MgZnSn₂O₆ (R3, No. 146) by RPBE -> calculated Eg^dir 2.057 eV
β-quartz silicon dioxide, -1.2% biaxial strain in the (10-10) plane by HSE06@PBE -> calculated Eg^dir 7.603 eV; vs experiment: unstrained SiO2 (P42/mnm): optical gap 8.75 eV (single crystal, 290 K, optical absorption threshold)
TaNbO₅ (Pm, No. 6) by LAK -> calculated Eg^dir 3.022 eV
NaHgAsS3 (Cc) by PBE0@PBE -> calculated Eg^dir 3.406 eV
corundum-type gallia, +0.75% uniaxial strain along [1-100] by DFT-LDA -> calculated Eg^dir 2.994 eV; vs experiment: unstrained Ga2O3 (α (corundum), R-3c): smallest direct gap 5.3 eV
Al₄MgZnO₈ (F4̄3m, No. 216), -1% biaxial strain in the (111) plane by HSE06@PBE -> calculated Eg^dir 6.232 eV
α-SnS (Pnma) by HSE06@PBE (remark: doubtful) -> calculated Eg^dir 1.515 eV; vs experiment: smallest direct gap 1.3 eV (alpha-SnS, orthorhombic Pnma, single crystal, 300 K, spectroscopic ellipsometry)
ordered In₀.₇₅Ga₀.₂₅N (Pc, No. 7) by HSE03 -> calculated Eg^dir 0.886 eV
MgCd2Zn3O6 (P3m1) by HSE06 hybrid DFT -> calculated Eg^dir 1.647 eV
ordered W₀.₂₅Mo₀.₇₅Te₂ (Pmm2, No. 25), +2% biaxial strain in the (010) plane by rVV10 -> calculated Eg^dir 0.771 eV
ordered Hf₀.₅Zr₀.₅O₂ (Cmmm, No. 65), +1% uniaxial strain along [001] by HSE06@PBE -> calculated Eg^dir 5.557 eV
hexagonal GeSb4Te7 (P-3m1), +1% uniaxial strain along [0001], other dimensions held by HSE06@PBE (remark: doubtful: the step to a band edge, which was taken from another method's bands, may not hold here) -> calculated Eg^dir 0.338 eV
BaAl2ZrO6 (P21/m), at 3 GPa by DFT (PBEsol) -> calculated Eg^dir 2.616 eV
ordered Mg₀.₇₅Zn₀.₂₅O (Pm3̄m, No. 221), +1% uniaxial strain along [110] by GW (G0W0 from PBE) -> calculated Eg^dir 5.045 eV
barium antimonate (P3̄1m, No. 162), +2.4% biaxial strain in the (0001) plane by PBE0 -> calculated Eg^dir 4.771 eV
AlB₂P₃ (Cmcm, No. 63), at 1 GPa by rev-vdW-DF2 -> calculated Eg^dir 0.635 eV
InGaS2, sheet by DFT (PBE) -> calculated Eg^dir 1.897 eV
pyrochlore lutetium pyrogermanate (Fd3̄m, No. 227) by PBE0 -> calculated Eg^dir 6.164 eV
In₃GaSe₃S (P3m1, No. 156), +2.25% shear strain between [1-100] and [0001] by HSE06 hybrid DFT -> calculated Eg^dir 1.326 eV
Li₂TaNbO₆ (R3̄, No. 148), at 7.5 GPa by r2SCAN meta-GGA -> calculated Eg^dir 3.474 eV
boron phosphide (P6₃/mmc, No. 194) by PBE0 -> calculated Eg^dir 1.114 eV; vs experiment: BP (F-43m): smallest direct gap 4.25 eV (film, photo- and electroreflectance)
NaLiGa₂Se₄ (C222₁, No. 20), +0.5% uniaxial strain along [010] by DFT-LDA -> calculated Eg^dir 1.772 eV
Al2AsP (P3m1), +1.5% biaxial strain in the (10-10) plane by GW (G0W0 from PBE) -> calculated Eg^dir 2.452 eV
ordered Cd₀.₅Zn₀.₅S (P3m1, No. 156), -1.2% uniaxial strain along [1-100] by PBEsol+U -> calculated Eg^dir 1.457 eV